{"formula": "Pd3 Rb2 Se4", "sg": "Fddd, No. 70", "case": "under uniaxial strain of +2% in the [010] direction", "xc": "PBEsol", "volume per atom [Å³ per atom]": 26.5}
{"formula": "layered perovskite KLaTiO4", "case": "+2% biaxial strain parallel to (001)", "observed": "unstrained KLaTiO4 (P4/nmm): a = 3.842, c = 13.47 Å (298 K, X-ray powder diffraction)", "xc": "PBEsol", "cell parameter a [Å]": 3.895, "unit-cell parameter c [Å]": 13.13, "volumetric mass density [g/cm^3]": 4.833, "mean nearest-neighbor separation [Å]": 2.114, "smallest first-neighbour distance of potassium [Å]": 2.738, "maximum distance from K to its first-shell neighbors [Å]": 2.764}
{"formula": "Ti2CN", "sg": "Pmmm", "case": "P4/mmm order", "xc": "AM05", "density of electronic states g(E) within roughly 0.4 eV on either side of the Fermi level [states/eV per atom]": 0.306}
{"formula": "Al2 O6 Ti1 Y1", "sg": "I-42m, No. 121", "xc": "PBEsol", "lowest optical-branch frequency at the BZ center (negative for an imaginary mode) [cm⁻¹]": -240.1}
{"formula": "Cu", "sg": "Fm-3m", "observed": "bulk modulus 137.8 GPa", "xc": "PET-OMat-S (machine-learned potential)", "bulk modulus B_0 [GPa]": 145}
{"formula": "Hf1 Nb1 O8 Ti2", "sg": "C222, No. 21", "xc": "PET-OMat-S (machine-learned potential)", "remark": "without LO-TO splitting", "ω_max(Γ) [cm⁻¹]": 790}
{"formula": "NbTiO4", "sg": "P21/c", "xc": "MACE-MPA-0 (machine-learned potential)", "bulk modulus B_0 [GPa]": 191}
{"formula": "W2MoS6", "case": "sheet, +2.4% uniaxial strain in its plane, at right angles to a shortest lattice vector", "xc": "HSE06@PBE", "conduction band minimum below the vacuum level [eV]": 3.67}
{"formula": "C1 N1 Zr2", "sg": "P4/mmm, No. 123", "case": "-1.5% biaxial strain parallel to (100)", "xc": "PET-MAD-S 1.6 (machine-learned potential)", "strain energy E_s [meV atom⁻¹]": 8.151, "half-trace of the in-plane stress tensor (compression negative) [GPa]": -7.077}
{"formula": "B1 Be2 Cs1 F2 O3", "sg": "R32, No. 155", "observed": "a = 4.439, c = 21.125 Å (single crystal)", "xc": "PBE", "cell parameter a [Å]": 4.493, "unit-cell parameter c [Å]": 21.88, "volumetric mass density [g/cm^3]": 3.226, "mean nearest-neighbor separation [Å]": 1.640}
{"formula": "ordered Cs0.5K0.5", "sg": "Pm-3m, No. 221", "xc": "PET-OMat-S (machine-learned potential)", "volume per atom [Å³ per atom]": 92.1}
{"formula": "Ge1 Sc2 Te4", "sg": "R3m, No. 160", "xc": "r²SCAN+rVV10", "density of electronic states g(E) within roughly 0.2 eV on either side of the Fermi level [states/eV per atom]": 0.189}
{"formula": "Ge2 Nb1 Si2 Ti1", "sg": "C2, No. 5", "xc": "PBE", "smallest first-neighbour distance of niobium [Å]": 2.625, "maximum distance from Nb to its first-shell neighbors [Å]": 2.886}
{"formula": "Cl1 I1 O8 Pd1", "sg": "R3, No. 146", "xc": "rVV10", "lowest optical-branch frequency at the BZ center (negative for an imaginary mode) [cm⁻¹]": -97.25}
{"formula": "C1 Si3", "sg": "R3m, No. 160", "xc": "rSCAN", "density of electronic states g(E) within roughly 0.2 eV on either side of the Fermi level [states/eV per atom]": 0.159, "Fermi-surface average of v_F [10⁵ m/s]": 6.626}
{"formula": "Ga1 In2 Sb3 Se6 Te3", "case": "2D form", "xc": "HSE06", "calculated band gap [eV]": 0.89}
{"formula": "MgZnO2", "sg": "P3m1", "case": "P3m1 order with 33% unlike pairs", "xc": "PBEsol", "remark": "doubtful: it includes the strain energy of another functional's geometry", "heat of formation [eV per atom]": -2.05}
{"formula": "Fe1 Mn1 O4 Si1", "sg": "P212121, No. 19", "xc": "PBE+U", "volume per atom [Å³ per atom]": 11.7}
{"formula": "Al1 Cu2 O4 Sc1", "sg": "C2/m, No. 12", "case": "using the Cu2InAlO4 cell parameters", "xc": "PBE", "electron effective mass m* [m_0]": 0.63}
{"formula": "Mo1 Se6 Te2 W3", "sg": "P3m1, No. 156", "case": "-1.5% biaxial strain parallel to (0001)", "xc": "MACE-MPA-0+D3(BJ) (machine-learned potential)", "strain energy E_s [meV atom⁻¹]": 5.325, "half-trace of the in-plane stress tensor (compression negative) [GPa]": -2.732}
{"formula": "Hf2Ti2CN3", "sg": "R3m", "case": "+2% biaxial strain in the (0001) plane", "xc": "LDA", "calculated band gap [eV]": 0.00}
{"formula": "Cd2MnWO6", "sg": "Fm-3m", "xc": "PBE+U", "max. atomic spin moment m_s [Bohr magnetons]": 4.360}
{"formula": "Ag3 As1 Se3", "sg": "R3c, No. 161", "case": "under an applied pressure of 3 GPa", "observed": "Ag3 As1 Se3 (R3c) at ambient pressure: volume 23.06 Å³/atom (diffraction)", "xc": "r2SCAN", "volume per atom [Å³ per atom]": 21.9}
{"formula": "Ag2 Au1 In1", "sg": "P3m1, No. 156", "xc": "PET-OMat-S (machine-learned potential)", "G_H [GPa]": 13.31, "modulus of elasticity (Hill average) [GPa]": 37.45, "C11 [GPa]": 68.26, "C12 [GPa]": 55.98, "C13 [GPa]": 73.61, "C33 [GPa]": 126.8}